DFT results

CaTi2Ir2 (space group I4/mmm), at 5 GPa
functional: rMS-RPBEl
mean atomic volume: 18.8 A^3/atom

CoTeI (space group Pmmn), at 3 GPa
functional: DFT (LDA)
mean atomic volume: 23.1 A^3/atom

TiTaWGa intermetallic (space group #216)
functional: rSCAN
mean atomic volume: 16.2 A^3/atom

yttrium silver telluride YAgTe$_{2}$ (space group #156)
functional: DFT-r2SCAN
mean atomic volume: 31.9 A^3/atom

magnesium telluride (space group #216), +0.8% biaxial strain in the (001) plane
functional: DFT-r2SCAN
mean atomic volume: 33.9 A^3/atom
measured: unstrained MgTe (P63mc): volume 33.00 Å³/atom (diffraction)

Y5Co4Cu (space group P4/mmm)
functional: DFT-PBEsol
mean atomic volume: 18.3 A^3/atom

Zr2NiAl8 (space group P4/mmm)
functional: DFT-r2SCAN
mean atomic volume: 16.4 A^3/atom

RuAg$_{4}$ intermetallic (space group #166)
functional: MACE-MPA-0 (machine-learned potential)
mean atomic volume: 17.0 A^3/atom

Ag$_{2}$Sn intermetallic (space group #63)
functional: BEEF-vdW
mean atomic volume: 21.1 A^3/atom

AlSCl (space group #156)
functional: rev-vdW-DF2
mean atomic volume: 23.4 A^3/atom

L12 TaCo3 (space group Pm-3m), +0.8% biaxial strain in the (111) plane
functional: PET-MAD-S 1.6 (machine-learned potential)
mean atomic volume: 11.8 A^3/atom
measured: unstrained TaCo3 (Pm-3m): volume 12.36 Å³/atom (diffraction)

Cl (space group P21/c)
functional: HSE06+D3
remark: doubtful: it relaxed to a cell whose proportions differ from the given one's by over 8%
mean atomic volume: 32.7 A^3/atom
measured: Cl (Cmce): volume 28.35 Å³/atom (100 K, diffraction)

galena (PbS) (space group Fm-3m)
functional: WC
mean atomic volume: 26.0 A^3/atom
measured: volume 26.06 Å³/atom (250 K, diffraction)

Au2AgCoIn2 (space group No. 115)
functional: DFT-PBEsol
remark: not the ground state
mean atomic volume: 20.2 A^3/atom

rock-salt indium nitride (space group #225), -2.4% biaxial strain in the (110) plane
functional: DFT-PBEsol
mean atomic volume: 12.2 A^3/atom
measured: unstrained InN (P63mc): volume 15.39 Å³/atom (diffraction)

cobalt palladium silicide CoPdSi (space group #129)
functional: DFT-r2SCAN
mean atomic volume: 12.5 A^3/atom

MgAlGaSnAs4 (space group I-4)
functional: DFT-PBEsol
mean atomic volume: 25.0 A^3/atom

Ta2TiC3 (space group I4/mmm)
functional: DFT-r2SCAN
mean atomic volume: 10.9 A^3/atom

InGeTe$_{3}$ (space group #162)
functional: optB88-vdW
mean atomic volume: 32.8 A^3/atom

NaPS (space group P21/m)
functional: SevenNet-0 (machine-learned potential)
mean atomic volume: 23.2 A^3/atom

Hg$_{8}$Se$_{5}$Te$_{3}$ (space group #156)
functional: DFT-r2SCAN
mean atomic volume: 31.8 A^3/atom

SnGe$_{5}$C$_{2}$ (space group #35)
functional: DFT-r2SCAN
mean atomic volume: 18.1 A^3/atom

Pd$_{3}$Al intermetallic (space group #71)
functional: DFT-HSE06
mean atomic volume: 14.6 A^3/atom

lutetium bismuth telluride Lu$_{2}$BiTe (space group #12)
functional: DFT-r2SCAN
mean atomic volume: 28.6 A^3/atom